crystal & symmetry & case & expt. & method & remark & volume [Å³ per atom] \\
\hline
Ir$_3$CuAl$_6$ & P3m1, no. 156 & -2% isotropic strain within the (0001) plane & - & DFT (PBEsol) & - & 15.0 \\
ε-indium sulfide & - & under uniaxial strain of -0.5% in the [11$\bar{2}$0] direction & unstrained In2S3 (R-3c): volume = 21.83 Å³/atom (diffraction) & PET-OMAD-S (machine-learned potential) & - & 22.0 \\
BaAg2SbSi & I4mm & - & - & PET-OMat-S (machine-learned potential) & - & 24.9 \\
FeCo$_2$Pt$_4$Ni & P2/m, no. 10 & - & - & DFT (PBEsol) & - & 13.0 \\
V$_2$Co$_3$Ni & C2, no. 5 & - & - & r2SCAN meta-GGA & doubtful & 11.4 \\
Ba$_2$AuCuAs$_2$ & P$\bar{6}$m2, no. 187 & at p = 6 GPa & - & DFT (PBEsol) & - & 23.4 \\
Cu$_3$Ga & Fm$\bar{3}$m, no. 225 & - & - & HISS & - & 12.5 \\
SnPt$_4$S$_3$Se$_7$ & P3m1, no. 156 & - & - & rev-vdW-DF2 & - & 20.9 \\